First-principles data

According to DFT (PBEsol), rock-salt ZrN has a heat of formation of -1.95 eV per atom. In experiments on it, the formation enthalpy is -88 kcal/mol, or -1.91 eV/atom (rock-salt, 298 K).
According to HSE06+D3, Ca3Cr2Si3O12 (Ia-3d) has a heat of formation of -3.06 eV per atom. When it is measured, the formation enthalpy is -6034.6 kJ/mol (uvarovite, 298 K).
According to revPBE+D3, zinc-blende CdS (F-43m) has a heat of formation of -0.62 eV per atom. Experiment gives it a formation enthalpy of -147.6 kJ/mol (powder, 298 K, oxide melt drop solution calorimetry).
According to revTPSS, BaCuSF (P4/nmm) has a heat of formation of -2.04 eV per atom.
At the BLYP level, tetragonal scheelite BiVO4 shows a heat of formation of -2.04 eV per atom.
According to B3LYP, CsCu2I3 (Cmcm) (remark: it relaxed far from the starting structure) has a heat of formation of -0.86 eV per atom.
At the rev-vdW-DF2 level, orthorhombic PtGe shows a heat of formation of -0.45 eV per atom. Measurements on PtGe (Pnma) find a formation enthalpy of -91 kJ/mol (by direct synthesis calorimetry).
According to DFT (PBE), stibnite Sb2S3 (Pnma) has a heat of formation of -0.26 eV per atom. As measured, Sb2S3 (Pnma) has a formation enthalpy of -36 kcal/mol (298 K).
According to PBE0, FeGa3 (P42/mnm) has a heat of formation of 0.03 eV per atom. Measurements on FeGa3 (P42/mnm) find a formation enthalpy of -99.2 kJ/mol (powder, 298 K, direct synthesis calorimetry).
According to optB86b-vdW, Ba5(BO3)3F (Pnma) has a heat of formation of -3.08 eV per atom.
According to r²SCAN+D4, LaVO4 (P21/c) has a heat of formation of -3.32 eV per atom.
At the revPBE+D3 level, α-BiFeO3 shows a heat of formation of -1.21 eV per atom.